Formula	Space group	Method	Remark	Heat of formation [eV atom⁻¹]	experiment
AuYS$_2$	#156	SevenNet-0 (machine-learned potential)	doubtful: it includes the strain energy of another functional's geometry	-1.09	-
ScLuO3	R-3c	vdW-DF2	doubtful: it includes the strain energy of another functional's geometry	-3.66	-
MoTa$_3$Co$_8$	#156	MACE-MPA-0 (machine-learned potential)	-	-0.17	-
GePbCSn	#25	r2SCAN	doubtful: it includes the strain energy of another functional's geometry	0.79	-
ordered Hf$_{0.25}$Ti$_{0.75}$Si	#47	PET-OMAD-S (machine-learned potential)	-	-0.58	-
LiAuSb	P4/nmm	PBEsol	-	-0.19	-
MgLu$_2$O$_4$	#139	WC	doubtful: it includes the strain energy of another functional's geometry	-3.07	-
wurtzite zinc selenide	#186	rSCAN	doubtful: it includes the strain energy of another functional's geometry	-0.84	ZnSe (F-43m): formation enthalpy -164.54 kJ/mol (298 K)
CuAu-I ordered InGaAs2	P-4m2	PBEsol	-	-0.24	-
NiAg2In	P3m1	RPBE	-	0.17	-
NbWS$_2$Se$_2$	#187	LDA	doubtful: it includes the strain energy of another functional's geometry	-0.91	-
GaTe	R3m	PBE+D3(BJ)	-	-0.31	GaTe (C2/m): formation enthalpy -78 kJ/mol, or -0.40421 eV/atom (298 K, calorimetry)
CoNiSn$_8$	#21	PBEsol	-	-0.14	-
Mn$_2$SbBr	#160	r2SCAN+rVV10	doubtful: it includes the strain energy of another functional's geometry	-0.21	-
trigonal ordered HgS₀.₂₅Se₀.₂₅Te₀.₅	P3m1, no. 156	MACE-MPA-0 (machine-learned potential)	-	-0.16	-
PbNbCSn	#160	vdW-DF-C09	doubtful: it includes the strain energy of another functional's geometry	0.33	-
MgY$_2$S$_4$	#187	PBE	-	-1.67	-
ordered PdSe$_{0.5}$S$_{1.5}$	#7	rev-vdW-DF2	-	-0.34	-
CuSnO$_2$	#129	rev-vdW-DF2	-	-0.99	-
TaW$_2$Mo	#10	PBEsol	-	-0.09	-
GeBi$_2$S$_2$Te$_2$	#119	PET-OMat-S (machine-learned potential)	-	-0.07	-
VTaC$_2$	#123	r2SCAN	-	-0.60	-
ordered In$_{0.5}$Ga$_{1.5}$O$_3$	#146	PBE	-	-1.73	-
PbSi2N4	Pm	MACE-MPA-0 (machine-learned potential)	-	-0.27	-
Au$_3$Cu$_5$Sn$_8$	#6	LDA+SOC	doubtful: it includes the strain energy of another functional's geometry	-0.12	-
TaMoC$_2$	#44	r2SCAN	-	-0.25	-
Ag3AsS3	R3c	MS2	doubtful: it includes the strain energy of another functional's geometry	-0.04	formation enthalpy -111.3 kJ/mol (powder, 298 K, high-temperature reaction calorimetry)
Ga$_7$BP$_8$	#6	r2SCAN	-	-0.45	-
PbSnSeTe	#160	r2SCAN	doubtful: it includes the strain energy of another functional's geometry	-0.45	-
HfCo2	Fd-3m	PBEsol	-	-0.38	formation enthalpy -118 kJ/mol (by direct synthesis calorimetry)
TaRuCN	#174	SCAN	doubtful: it includes the strain energy of another functional's geometry	0.08	-
MnNiAs	#25	PBEsol	-	-0.22	-